First-principles data

Calculations on tetragonal Ba3 Hf2 O9 Zr1 (space group P4/mmm) (ε_[001] = +3%, uniaxial) with revPBE (remark: doubtful) yield a directional harmonic mean hole mass ⟨1/mh*⟩⁻¹ of 1.221 m0.
Calculations on Al2PAs (space group R3m) (-0.5% biaxial strain in the (0001) plane) with DFT (PBEsol) yield a total (electronic + ionic) dielectric constant of 11.0.
Calculations on orthorhombic In3 Ni2 Pd1 (space group Cmmm) (at p = 12 GPa) with DFT (PBEsol) yield a V/N of 16.4 A^3/atom.
Calculations on tetragonal Ge1 Mo1 S8 Y2 (space group I-4m2) (biaxially strained by -1% in the (001) plane) with DFT (PBEsol) yield a strain energy Es of 1.550 meV per atom and a half-trace of the in-plane stress tensor (compression negative) of -1.010 GPa.
With rVV10, we obtain for cubic Cr1 Ga4 (space group Im-3m) a calculated energy band gap of 0.00 eV.
Calculations on rhombohedral ordered In0.5Al1.5O3 (space group R3) with DFT (PBE) yield an electron effective mass of 0.36 m0.
Calculations on tetragonal Bi1 N2 Th2 (space group I4/mmm) (at p = 4 GPa) with PET-OMat-S (machine-learned potential) (remark: without LO-TO splitting) yield an ω_max(Γ) of 559 cm-1.
Calculations on tetragonal Ca2 O6 Ti1 V1 (space group P4/mmm) with DFT (r2SCAN) yield a spin polarisation near the Fermi level of 99.76 %.
Calculations on rhombohedral Bi1 K1 O2 (space group R-3m) (at p = 7.5 GPa) with PBE+D3 yield a calculated energy band gap of 1.05 eV.
With hybrid DFT (HSE06), we obtain for tetragonal N2 O1 Zr2 (space group I4/mmm) a calculated smallest direct gap of 3.053 eV.
With DFT (PBEsol), we obtain for orthorhombic K1 La1 O6 Zr2 (space group Amm2) a directional harmonic mean hole mass ⟨1/mh*⟩⁻¹ of 1.387 m0.
Calculations on Nb (space group Im-3m) with DFT (r2SCAN) yield a V/N of 18.0 A^3/atom. In the lab, it shows a volume of 17.98 Å³/atom (diffraction).
Calculations on orthorhombic B2 Mg3 O6 (space group Pnnm) (biaxially strained by +1.5% in the (010) plane) with DFT (PBEsol) yield a maximum distance from Mg to its first-shell neighbors of 2.198 Å and a lattice strain perpendicular to the (010) planes of -0.840 %.
With DFT (PBEsol), we obtain for 6H-carborundum an elastic stiffness c33 of 546.4 GPa, an elastic stiffness c44 of 159.5 GPa, a ν_VRH of 0.171, an empirical-model Hv of 28.15 GPa, a longitudinal sound velocity vl (polycrystalline) of 12.09 km/s and a shear sound speed (polycrystalline) of 7.614 km/s. In experiments on SiC (P63mc), the C33 is 553 GPa (6H), the C44 is 169 GPa (6H, single crystal), the Poisson's ratio is 0.17 (6H), the Knoop hardness is 2480 kgf/mm² (6H) and the longitudinal speed of sound is 13300 m/s (6H, 300 K, ultrasonic resonance). In experiments on SiC (phase not stated), the transverse speed of sound is 7.8 km/s (ceramic, armour-grade tile, density 3.154 g/cm3, ultrasonic).
Calculations on trigonal Mn2 Te3 Zn1 (space group P-3m1) with MACE-MPA-0 (machine-learned potential) (remark: without LO-TO splitting) yield an ω_max(Γ) of 159 cm-1.
Calculations on tetragonal Bi1 O3 Ru1 (space group P4mm) (at p = 20 GPa) with rev-vdW-DF2 yield a ΔV/V0 of -10.08 %.
With DFT (PBEsol), we obtain for cubic Co2 Nb1 (space group Fd-3m) (biaxially strained by +0.5% in the (111) plane) a V/N of 12.3 A^3/atom. In the lab, unstrained Co2 Nb1 (Fd-3m) shows a volume of 12.95 Å³/atom (diffraction).
With DFT (PBEsol), we obtain for AgCuCoSn (space group F-43m) (at 10 GPa) (remark: doubtful) a magnetic moment per atom of 0.00 μB per atom.
Calculations on orthorhombic Re1 Ta2 W3 (space group Cmm2) with MACE-MPA-0 (machine-learned potential) yield a bulk modulus B0 of 320 GPa.
Calculations on monoclinic Co2 Ir1 Pt5 Si8 (space group Cm) with DFT (PBEsol) yield a theoretical density of 11.30 g/cc, a mean nearest-neighbour distance of 2.340 Å, a lattice constant a of 11.85 Å, a b of 6.969 Å, a cell parameter along the c axis of 5.376 Å and a β angle of the conventional unit cell of 90.07 °.
Calculations on orthorhombic silicon(IV) selenide (biaxially strained by +3% in the (100) plane) with r²SCAN+D3(BJ) yield a directional harmonic mean hole mass ⟨1/mh*⟩⁻¹ of 1.301 m0, a strain energy Es of 8.816 meV per atom and a half-trace of the in-plane stress tensor (compression negative) of 1.665 GPa.
Calculations on cubic Ag1 F6 Fe1 K2 (space group Fm-3m) with PBE+U (remark: not the ground state) yield a maximum atom-resolved spin moment of 4.342 Bohr magnetons.
Calculations on tetragonal Au1 Ga1 Te2 (space group P4/mmm) (P4/mmm site ordering, fraction of unlike pairs = 50%) with MS2 (remark: doubtful: it includes the strain energy of another functional's geometry) yield a relative energy vs. P4/nmm ordering of -2.172 meV per atom.
Calculations on monoclinic diarsenic triselenide (space group C2/m) with PBE+D3(BJ) yield a minimum distance from As to its nearest neighbors of 2.465 Å and a maximum distance from As to its first-shell neighbors of 2.775 Å.